Simulation summary

* BaIn2Ga2 [I4/mmm]: r2SCAN volume 25.9 Å³/atom
* AuBa [P63/mmc]: HSE06 density of states within about 0.2 eV of the Fermi level 0.495 states/eV per atom, mean Fermi velocity 4.773 10⁵ m/s
* 2H-copper aluminum oxide [P63/mmc]: PBEsol (remark: doubtful) hole mass (harmonic mean over directions) 4.765 m_e; vs experiment: CuAlO2 (delafossite 3R, R-3m): hole mass = 0.9 m_e (single crystal, in the basal plane, 300 K, ARPES)
* AlCl3 [R-3], at 3 GPa: HSE06+D3 (remark: without LO-TO splitting) top optical phonon 464 cm-1
* ordered Mg0.4Cd0.4Zn0.2Te [Imm2]: r2SCAN density 4.875 g/cm³, mean distance to the nearest neighbour 2.767 Å, lattice constant a 4.539 Å, lattice constant b 4.545 Å, lattice constant c 32.26 Å, mean distance from the Te site to its 4 nearest neighbours 2.786 Å
* Co2Ta3W [Fmm2], (001) biaxial strain, ε = +1.5%: r2SCAN density of states within about 0.2 eV of the Fermi level 0.785 states/eV per atom, energy relative to the unstrained cell 6.837 meV/atom, mean in-plane stress, positive in tension 5.001 GPa
* SSeZr [Cm]: SCAN+rVV10 volume 24.8 Å³/atom
* Bi2SSc3 [Immm]: HSE06 (remark: without LO-TO splitting) top optical phonon 285 cm-1
* K4Pt2SeS3 [C2]: HSE06 (remark: doubtful: it includes the strain energy of another functional's geometry) energy of mixing from K2PtSe2 and K2PtS2 in the Immm structure 4.688 meV/atom
* Al2C4MoTi5 [P-3m1]: r2SCAN density 4.799 g/cm³, mean distance to the nearest neighbour 2.226 Å, lattice constant a 3.066 Å, lattice constant c 18.58 Å, mean distance from the Mo site to its 6 nearest neighbours 2.201 Å
* CuMoRu2 [I4/mmm]: MACE-MPA-0 (machine-learned potential) elastic constant C44 129.3 GPa, Poisson's ratio (Hill average) 0.368, longitudinal speed of sound in a polycrystal 5.704 km/s, transverse speed of sound in a polycrystal 2.606 km/s, elastic Debye temperature 364.6 K
* alpha-AgGaO2 [R-3m], +2.25% shear strain between [1-100] and [11-20]: rMS-RPBEl energy relative to the unstrained cell 0.985 meV/atom, shear stress 1.321 GPa
* BaMnNiSb2 [F222]: PBEsol net moment 0.67 μB/atom
* CdKP [P63/mmc]: r2SCAN volume 27.7 Å³/atom
* Li2SiSrTe4 [I-42m]: r2SCAN volume 30.3 Å³/atom
* β-vanadium pentoxide, (001) biaxial strain, ε = -1.2%: PET-OMAD-S+D3(BJ) (machine-learned potential) (remark: without LO-TO splitting) top optical phonon 1081 cm-1; vs experiment: unstrained V2O5 (P21/m): highest zone-centre phonon = 1017 cm⁻¹ (powder, Raman spectroscopy)
* HgNa2S2 [I4/mmm], using the Na2HgSe2 cell parameters: r2SCAN (remark: without LO-TO splitting) top optical phonon 350 cm-1
* K3TlF4 [Pm-3m]: r2SCAN hole mass (harmonic mean over directions) 0.575 m_e, highest zone-centre vibration of the computed cell 182.0 cm⁻¹
* AgCuIn2Te4 [I-4]: PET-MAD-S 1.6 (machine-learned potential) mean lattice thermal conductivity at 300 K 3.354 W/(m K), lattice thermal conductivity across the c axis at 300 K 3.373 W/(m K), lattice thermal conductivity along the c axis at 300 K 3.316 W/(m K), mean lattice thermal conductivity at 300 K with a single isotope of each element 3.372 W/(m K)
* BaBiCaF [P4/nmm]: PBEsol (remark: doubtful) hole mass (harmonic mean over directions) 0.676 m_e
* Al2GaSb3 [C222]: PBEsol computed band gap 0.63 eV
* Ba2O6SeZn [Fm-3m]: PBEsol+D3(BJ) energy of formation -1.95 eV/atom
* Hg5Se3Te2 [R3m]: MACE-MPA-0 (machine-learned potential) elastic constant C44 12.35 GPa, Poisson's ratio (Hill average) 0.337, longitudinal speed of sound in a polycrystal 2.775 km/s, transverse speed of sound in a polycrystal 1.375 km/s, elastic Debye temperature 142.6 K
* Fe2Ti3Zn [P4/mmm], P = 5 GPa: r2SCAN lattice constant a 2.939 Å, lattice constant c 9.122 Å, density 6.756 g/cm³, mean distance to the nearest neighbour 2.549 Å, shortest distance from Ti to its first shell of neighbours 2.522 Å, longest distance from Ti to its first shell of neighbours 2.939 Å
* BrCaCl2SbSr2 [P4/mmm]: HISS (remark: doubtful: it includes the strain energy of another functional's geometry) energy of mixing from Sr2CaSbBr3 and Sr2CaSbCl3 in the P4/mmm structure 0.248 meV/atom
* Sc3Zn2Al [P-3m1]: HSE06 computed band gap 0.00 eV
* germylsodium (NaGeH3) [R3m]: PET-OMAD-S (machine-learned potential) volume 15.7 Å³/atom
* BaTiNb2O8 [P-3m1]: PET-OMAD-S (machine-learned potential) shear modulus (Hill average) 25.25 GPa, Young's modulus (Hill average) 67.59 GPa, elastic constant C11 127.6 GPa, elastic constant C12 76.77 GPa, elastic constant C13 35.92 GPa, elastic constant C33 96.12 GPa
* Be4Se3O [P-43m]: LDA longitudinal speed of sound in a polycrystal 6.655 km/s, transverse speed of sound in a polycrystal 3.960 km/s, elastic Debye temperature 547.0 K
* ordered Cd0.2Hg0.2Zn0.6S [R3m]: Stillinger-Weber (force field) lowest optical phonon at the zone centre (negative if imaginary) 39.01 cm⁻¹
* Si2CGe [Fmm2], -1.6% uniaxial strain along [001]: LDA density of states within about 0.2 eV of the Fermi level 0.054 states/eV per atom
* FeGa [P6/mmm]: r2SCAN net moment 1.00 μB/atom